{"compound": "Pb2OSe", "space_group": "P21/m", "method": "r2SCAN", "calculated direct band gap [eV]": 1.64}
{"compound": "FeAsSe", "space_group": "P21/c", "method": "HSE06", "calculated direct band gap [eV]": 1.33, "measured": "band gap = 0.6 eV (arsenopyrite type, ceramic, thermal gap, from resistivity at 600-900 K, resistivity vs temperature)"}
{"compound": "Tl8S3Cl2", "space_group": "C2/m", "method": "HSE06", "calculated direct band gap [eV]": 1.18}
{"compound": "Ca2SnO4 (calcium orthostannate)", "space_group": "Pbam", "method": "HSE06", "calculated direct band gap [eV]": 4.57, "measured": "band gap = 5.05 eV"}
{"compound": "VLiN2", "space_group": "Pna2_1", "method": "HSE06", "calculated direct band gap [eV]": 2.68}
{"compound": "BaGeTeO6", "space_group": "P312", "method": "HSE06", "calculated direct band gap [eV]": 5.29, "bandgap calculated with spin–orbit coupling (SOC) [eV]": 5.13, "ρ [g/cm3]": 5.47, "energy relative to competing phases [meV/atom]": -60}
{"compound": "Ba3Ga3TaSi2O14", "space_group": "P321", "method": "r2SCAN", "calculated direct band gap [eV]": 4.59}
{"compound": "Nb2Ba4O9", "space_group": "P-6", "method": "HSE06", "calculated direct band gap [eV]": 5.02}
{"compound": "NiAs-type barium oxide", "space_group": "P6_3/mmc", "method": "HSE06", "calculated direct band gap [eV]": 3.84, "bandgap calculated with spin–orbit coupling (SOC) [eV]": 3.80, "measured": "BaO (NaCl type, Fm-3m): smallest direct gap = 3.98 eV (single crystal, 2 K, direct gap at X point); BaO (rocksalt, Fm-3m): band gap = 4.0 eV"}
{"compound": "Al2GeSe", "space_group": "I-42d", "method": "HSE06", "calculated direct band gap [eV]": 2.00}
{"compound": "GeSe2 (germanium diselenide)", "space_group": "I-42d", "method": "HSE06", "calculated direct band gap [eV]": 2.77, "bandgap calculated with spin–orbit coupling (SOC) [eV]": 2.48, "measured": "GeSe2 (P21/c): band gap = 2.5 eV (crystalline); GeSe2 (amorphous, glass): optical gap = 2.24 eV (approximate)"}
{"compound": "Mg2CdO3", "space_group": "P-3m1", "method": "HSE06", "calculated direct band gap [eV]": 3.83, "ρ [g/cm3]": 5.49, "energy relative to competing phases [meV/atom]": 55}
{"compound": "TaO(PO4) (tantalum oxyphosphate)", "space_group": "P4/n", "method": "HSE06", "calculated direct band gap [eV]": 5.98}
{"compound": "orthorhombic lanthanum gallate", "space_group": "Pnma", "method": "HSE06", "calculated direct band gap [eV]": 5.57, "bandgap calculated with spin–orbit coupling (SOC) [eV]": 5.48, "measured": "band gap = 4.4 eV (orthorhombic perovskite), band gap = 4.4 eV"}
{"compound": "chalcopyrite copper aluminum disulfide", "method": "HSE06", "calculated direct band gap [eV]": 3.14, "measured": "band gap = 3.5 eV (chalcopyrite, direct)"}
{"compound": "LiCrVO4", "space_group": "Imma", "method": "r²SCAN+U", "calculated direct band gap [eV]": 1.19}